crystal; symmetry; case; theory; atomic volume [Å³ per atom]; measured
rhombohedral C4F6; #166; pressure: 3 GPa; DFT-LDA; 10.6; -
CaAg2GeS4; I-42m; -; hybrid DFT (HSE06); 21.9; -
rhombohedral MgTiF6; #148; -; hybrid DFT (HSE06); 14.2; -
In3Se4; R-3m; -; HSE06+D3(BJ); 24.0; -
monoclinic Sr2TeSeV4O16; #12; pressure: 6 GPa; DFT (r2SCAN); 13.3; -
tetragonal MgNi2Si3; #139; -; DFT (PBEsol); 14.1; -
orthorhombic LaTiNi; #62; -; r2SCAN+rVV10; 20.2; -
Au2Pb3; P63/mmc; +1% biaxial strain in the (0001) plane; vdW-DF; 30.1; -
tetragonal MgBeSi2As4; #82; -; DFT-LDA; 20.7; -
YB6; Pm-3m; +2% biaxial strain in the (110) plane; DFT-LDA; 9.6; -
UO2Br; Cmcm; -; rVV10; 21.1; volume = 20.63 Å³/atom (diffraction)
tetragonal Ru2NiAl3; #123; -; DFT (r2SCAN); 12.8; -
monoclinic BaPbGa4O8; #6; -; SevenNet-l3i5 (machine-learned potential); 16.3; -
rhombohedral Fe6Si; #166; -; MACE-MPA-0 (machine-learned potential); 11.5; -
trigonal Co4NiCu; #156; -; PET-OMat-S (machine-learned potential); 11.0; -
InAl7N2P6; Pmm2; -; DFT (r2SCAN); 18.1; -
NbRu5Al4; P4/mmm; at 6 GPa; PET-OMAD-S (machine-learned potential); 13.3; -
orthorhombic C2H6Br5SeTa; #36; (100) in-plane biaxial strain of +0.8%; rVV10; 19.8; -
orthorhombic Zr2WRu3Si3; #38; -; MACE-MPA-0 (machine-learned potential); 15.3; -
Mg2ZnAs2; Ibam; +3% uniaxial strain along [001]; DFT (r2SCAN); 19.9; -
hexagonal PtPd5; #189; -; EAM (force field); 14.8; -
trigonal K2AlF6; #164; pressure: 20 GPa; SevenNet-0 (machine-learned potential); 11.0; -
TiAg8; I4/mmm; -; DFT (PBEsol); 16.7; -
hexagonal Ta5Ni; #194; -; DFT (PBEsol); 16.9; -
monoclinic Hf2IrSi2; #12; pressure: 6 GPa; DFT (r2SCAN); 15.9; -
hexagonal KLuTe2; #194; -; r2SCAN+SOC; 34.5; -
tetragonal BaZnSb2; #129; (001) in-plane biaxial strain of +2.4%; r2SCAN+SOC; 31.2; -
Sr3Ta2O8; R-3m; -; DFT (r2SCAN); 15.8; -
tetragonal Pb2HgSTe2; #139; pressure: 4.5 GPa; DFT (r2SCAN); 28.7; -
hexagonal ScNi3Ga2; #194; uniaxial strain ε = -3% along [0001]; PET-OMat-S (machine-learned potential); 13.5; -
Hf3Mn2Ag; P4/mmm; at 5 GPa; DFT-LDA; 15.6; -
trigonal InAl5As3P3; #156; pressure: 1.5 GPa; PBEsol+D3(BJ); 21.5; -